| formula | space group | system | theory | result | measured |
|---|---|---|---|---|---|
| InAlSb2 | P-4m2 | +0.5% axial strain in the [100] direction | PBE+D3(BJ) | volume 32.3 Å³ per atom | - |
| Zn3In2S6 | P3m1 | +2.25% axial strain in the [1-100] direction | PET-OMat-S+D3(BJ) (machine-learned potential) | energy relative to the unstrained cell 2.474 meV/atom; uniaxial stress, positive in tension 1.621 GPa | - |
| alpha-quartz GeO2 | - | (0001) in-plane biaxial strain of -1.2% | DFT-PBE | volume 13.9 Å³ per atom | unstrained GeO2 (P3221): volume = 13.53 Å³/atom (diffraction) |
| AuMnC2O6 | R-3 | - | DFT (LDA) | lattice constant a 4.743 Å; lattice constant c 15.72 Å; density 6.051 g/cm³; mean distance to the nearest neighbour 1.469 Å; shortest distance from O to its first shell of neighbours 1.289 Å; longest distance from O to its first shell of neighbours 1.289 Å | - |
| Na2O | Pn-3m | lattice parameters set to Ag2O values | DFT-r2SCAN | elastic constant C11 43.86 GPa; elastic constant C12 62.29 GPa; elastic constant C44 11.07 GPa | - |
| MgRuSn4 | I4/mcm | (001) in-plane biaxial strain of -1.2% | DFT-PBE | volume 21.9 Å³ per atom | unstrained MgRuSn4 (I4/mcm): volume = 21.21 Å³/atom (diffraction) |
| PtPdTe2Se2 | Pm | - | DFT-PBE | energy of formation -0.34 eV per atom | - |
| TiTaAl4 | Amm2 | -1% axial strain in the [010] direction | vdW-DF-C09 | density of states within about 0.2 eV of the Fermi level 0.414 states/eV per atom | - |